First-principles data

formula	space group	case	functional	result
Si: the Si(001) surface with 1 As, 2 P and 2 H added, structure 4b1b35	-	-	PBEsol	net change in energy since the start -2.41 eV
BeSbF5	P4/n	-	r²SCAN+rVV10	calculated band gap 5.38 eV
Pt₃Al	Fm3̄m	(311) face	r2SCAN	surface formation energy 1.28 J/m^2
Li₃SrAlO₄	P1	-	PBEsol ΔSCF, scaled to measurement	estimated energy of the first Ce³⁺ 4f–5d absorption band 2.91 eV
NaBiF6	R-3	-	r²SCAN+rVV10	ρ 4.88 g/cm³; signed distance to the hull of all other phases (positive above) -69 meV per atom; E_coh per atom 3.49 eV/atom
HfO2: polar orthorhombic HfO2 with 3 O removed, in charge state +2, structure e2a57e	-	-	r2SCAN	net change in energy since the start 0.12 eV
YPd2Si2	I4/mmm	(112) surface	r2SCAN	E_vac − E_F 4.34 eV
CsLiIr4Si3	P4/mmm	-	PBE	cell volume per atom 19.0 Å³/atom